{"formula": "ordered Na0.5Li0.5SrCl3", "sg": "R3", "xc": "r2SCAN", "mean electron mass [m_e]": 0.43}
{"formula": "Sn2Cu2Mg", "sg": "C2/m", "xc": "MACE-MPA-0 (machine-learned potential)", "volume [Å³/atom]": 20.6}
{"formula": "niobium disilicide", "sg": "Cmcm", "xc": "PBEsol", "volume [Å³/atom]": 14.8, "experiment": "NbSi2 (P6222): volume 14.60 Å³/atom (diffraction)"}
{"formula": "beta-tellurium trioxide", "case": "(0001) plane strained biaxially by -3%, remaining dimensions unchanged", "xc": "TM", "energy relative to the unstrained cell [meV/atom]": 16.61, "mean in-plane stress, positive in tension [GPa]": -7.851}
{"formula": "CuCa2", "sg": "I4/mmm", "xc": "r2SCAN", "phonon-limited resistivity at 300 K [μΩ cm]": 14.7}
{"formula": "AgRbS", "sg": "P-6m2", "xc": "PBEsol", "remark": "doubtful: the gap is so narrow that the bands may be inverted", "mean electron mass [m_e]": 0.07}
{"formula": "IrCdLiH6", "sg": "F-43m", "xc": "BLYP+D3(BJ)+SOC", "mean electron mass [m_e]": 0.60}
{"formula": "Nb2Sc5O12", "sg": "C2/m", "case": "fixed La5Nb2O12 cell", "xc": "HSE06", "remark": "doubtful: a missing or small moment may come from starting with too little spin, or none", "density of states within about 0.4 eV of the Fermi level [states/eV per atom]": 0.080}
{"formula": "GaYSc2N4", "sg": "C2/m", "case": "fixed Sc2InGaN4 cell", "xc": "HISS", "computed smallest direct gap [eV]": 2.714}
{"formula": "NbTiK2O6", "sg": "Fm-3m", "xc": "r2SCAN", "density [g/cm³]": 4.206, "mean distance to the nearest neighbour [Å]": 2.138, "lattice constant a [Å]": 7.923, "mean distance from the Ti site to its 6 nearest neighbours [Å]": 1.970}
{"formula": "ordered InAs0.25Sb0.75", "sg": "Pmm2", "case": "(001) plane strained biaxially by +2%", "xc": "PET-OMat-S (machine-learned potential)", "lowest optical phonon at the zone centre (negative if imaginary) [cm⁻¹]": 38.02}
{"formula": "ordered In0.6Ga0.2Al0.2P", "sg": "Cm", "xc": "HSE06", "computed band gap [eV]": 1.98}
{"formula": "InCuSc", "sg": "P63/mmc", "xc": "LDA (VWN)", "density of states within about 0.2 eV of the Fermi level [states/eV per atom]": 0.730}
{"formula": "Cu2ZnSiSe2Te2", "sg": "Fmm2", "case": "+2% uniaxial strain along [001], other dimensions held", "xc": "HISS", "computed band gap [eV]": 1.36}
{"formula": "Mg5S3SeTe", "sg": "Imm2", "case": "+4.5% shear strain between [100] and [010]", "xc": "PET-OMat-S+D3(BJ) (machine-learned potential)", "energy relative to the unstrained cell [meV/atom]": 1.687, "shear stress [GPa]": 0.485}
{"formula": "ScLa4", "sg": "R-3m", "case": "at 0.5 gigapascals", "xc": "r2SCAN", "volume [Å³/atom]": 33.6}
{"formula": "SnZnTe2", "sg": "R-3m", "xc": "LDA", "volume [Å³/atom]": 26.1}
{"formula": "ordered PtS0.6SeTe0.4", "sg": "P3m1", "case": "at 2 gigapascals", "xc": "r²SCAN+D3(BJ)", "change in volume [%]": -5.098}
{"formula": "RhTa5", "sg": "P4/mmm", "case": "(001) plane strained biaxially by +1%", "xc": "HSE06", "lowest optical phonon at the zone centre (negative if imaginary) [cm⁻¹]": 71.27}
{"formula": "Al2Cu2Pt", "sg": "P3m1", "xc": "HSE06", "energy of formation [eV/atom]": -0.53}
{"formula": "molybdenum diarsenide", "sg": "Pa-3", "xc": "LDA", "net moment [μB/atom]": 0.66}
{"formula": "GaIn2Zr", "sg": "I4/mmm", "case": "at 0.5 gigapascals", "xc": "TPSS", "volume [Å³/atom]": 20.4}
{"formula": "ordered Mg0.5Zn0.5SnSe1.5Te0.5", "sg": "Cm", "xc": "AM05", "volume [Å³/atom]": 27.1}
{"formula": "Ag3BiS4", "sg": "C2/m", "xc": "HSE06", "remark": "doubtful: it includes the strain energy of another functional's geometry", "energy of formation [eV/atom]": -0.05}
{"formula": "ordered Sr0.5Ca0.5S", "sg": "R-3m", "case": "(10-10) plane strained biaxially by +1%", "xc": "HSE06", "computed smallest direct gap [eV]": 4.132}
{"formula": "Al2S2Se", "sg": "Immm", "xc": "HSE06", "remark": "without LO-TO splitting", "top optical phonon [cm-1]": 400}
{"formula": "RuNb3Ti", "sg": "R3m", "xc": "WC", "remark": "doubtful: it includes the strain energy of another functional's geometry", "energy of mixing from Ti4Ru and Nb4Ru in the R-3m structure [meV/atom]": 23.28}
{"formula": "SrCuZn2Ga", "sg": "Imm2", "xc": "OFR2", "computed band gap [eV]": 0.00}
{"formula": "Sn2ScMg", "sg": "P4/mmm", "xc": "PBEsol", "bulk modulus [GPa]": 64}
{"formula": "ordered Ti2In0.5Al0.5", "sg": "P-6m2", "xc": "PBEsol", "resistivity times mean free path, ρλ (in the basal plane) [10⁻¹⁶ Ω m²]": 17.29, "resistivity times mean free path, ρλ (along c) [10⁻¹⁶ Ω m²]": 9.753, "Poisson's ratio (Hill average)": 0.286, "longitudinal speed of sound in a polycrystal [km/s]": 6.041, "transverse speed of sound in a polycrystal [km/s]": 3.309, "elastic Debye temperature [K]": 427.0}
{"formula": "V5Ru3", "sg": "Cmmm", "xc": "r2SCAN", "volume [Å³/atom]": 13.2}
{"formula": "PtW2Ti", "sg": "Ama2", "xc": "r2SCAN", "energy of formation [eV/atom]": -0.28}